Q: What does PBEsol give for Mg<sub>2</sub>NaRbAs<sub>2</sub> [P4mm] (remark: without LO-TO splitting)?
A: The highest phonon wavenumber at q = 0 (without LO–TO splitting) is 298 1/cm.

Q: What does LDA give for Zn<sub>2</sub>PbTe<sub>3</sub> [Imm2] (remark: without LO-TO splitting)?
A: The highest phonon wavenumber at q = 0 (without LO–TO splitting) is 191 1/cm.

Task: estimate the PBEsol+D3(BJ)-ATM result for Al<sub>2</sub>Te<sub>2</sub>ClBr [Cm].
Answer: calculated direct band gap 2.272 eV

Q: What does BLYP give for Zn<sub>2</sub>Ag<sub>2</sub>LaBa [P-3m1]?
A: The atomic volume is 28.1 Å3/atom.

Task: estimate the optB88-vdW result for Al<sub>4</sub>BSb<sub>5</sub> [R3m].
Answer: atomic volume 27.9 Å3/atom

Q: What does r2SCAN+D3(BJ) give for cubic CaSiO<sub>3</sub> perovskite?
A: The ε(0) is 18.9.
Experimentally, CaSiO3 (pseudo-wollastonite (α)) has a static permittivity of 6.82 (ceramic, microwave frequency).

Task: estimate the PET-MAD-S 1.6 (machine-learned potential) result for CuAgCaSi<sub>2</sub> [I-4m2] (at 3 GPa).
Answer: atomic volume 17.0 Å3/atom

Q: What does BEEF-vdW give for CdMgBaGe<sub>2</sub> [F222]?
A: The atomic volume is 25.9 Å3/atom.

Task: estimate the PBEsol result for NbRh3 [Pm-3m] (-3% biaxial strain in the (110) plane) (remark: without LO-TO splitting).
Answer: highest phonon wavenumber at q = 0 (without LO–TO splitting) 269 1/cm

Q: What does PBEsol give for LiNaKP [R3m]?
A: The atomic volume is 25.8 Å3/atom.

Q: What does vdW-DF2 give for Zn<sub>4</sub>CuLiLa<sub>2</sub> [Amm2]?
A: The density of states N(E) averaged over approximately E<sub>F</sub> ± 0.2 eV is 0.834 states/eV per atom.

Task: estimate the PBEsol result for Al2BP3 [P3m1] (+3% uniaxial strain along [0001]).
Answer: lowest Γ-point phonon frequency excluding acoustic modes (imaginary reported as negative) 94.09 1/cm, isotropic average of the lattice thermal conductivity tensor at 300 K 31.94 W/m-K, in-plane (⊥ c) lattice thermal conductivity at 300 K 32.16 W/m-K, lattice contribution to the c-axis thermal conductivity at 300 K 31.50 W/m-K and average κ<sub>L</sub> at 300 K (isotopically pure) 32.08 W/m-K

Task: estimate the PET-MAD-S 1.6 (machine-learned potential) result for ZnTe [F-43m] (-1.6% uniaxial strain along [111]).
Answer: atomic volume 28.3 Å3/atom
Experimentally, unstrained ZnTe (F-43m) has a volume of 28.08 Å³/atom (diffraction).

Task: estimate the r²SCAN result for ZnCoSr<sub>2</sub>O<sub>2</sub>Se<sub>2</sub> [P3m1] (-1.5% uniaxial strain along [11-20]) (remark: not the ground state).
Answer: atomic volume 20.3 Å3/atom

Q: What does r²SCAN give for AuRb<sub>2</sub>Cl [Fm-3m]?
A: The E<sub>form</sub> is -1.21 eV atom⁻¹.

Q: What does MACE-MPA-0 (machine-learned potential) give for HgGa<sub>3</sub>Ti<sub>4</sub> [I4/mmm]?
A: The G<sub>VRH</sub> is 62.37 GPa, the E<sub>Hill</sub> is 160.6 GPa, the elastic modulus C<sub>11</sub> is 189.9 GPa, the elastic modulus C<sub>12</sub> is 70.98 GPa, the elastic modulus C<sub>13</sub> is 108.1 GPa and the elastic modulus C<sub>33</sub> is 182.7 GPa.